* Nd3AgGeSe7 (P63): DFT (r2SCAN) formation energy from the elements -1.52 eV per atom
* paraelectric Ta2Bi2SrO9 (I4/mmm): DFT (r2SCAN) formation energy from the elements -2.58 eV per atom
* GeS2 (P63mc): optB86b-vdW formation energy from the elements -0.27 eV per atom; vs experiment: GeS2 (phase not stated): formation enthalpy = -125.4 kJ/mol, or -0.4332 eV/atom (298 K)
* HgBa2Se3 (Pnma): r2SCAN+rVV10 formation energy from the elements -1.71 eV per atom
* Nb2CuSi2 (C2/m): r2SCAN+rVV10 formation energy from the elements -0.54 eV per atom
* Na2CuGaO4 (P2/m): r2SCAN+U formation energy from the elements -1.61 eV per atom
* Cr2CaO4 (Pnma): DFT (r2SCAN) formation energy from the elements -2.74 eV per atom; vs experiment: formation enthalpy = -1830 kJ/mol (298 K, thermochemical tables)
* Ga2ZnS4 (P-3m1): HSE06+D3 formation energy from the elements -0.73 eV per atom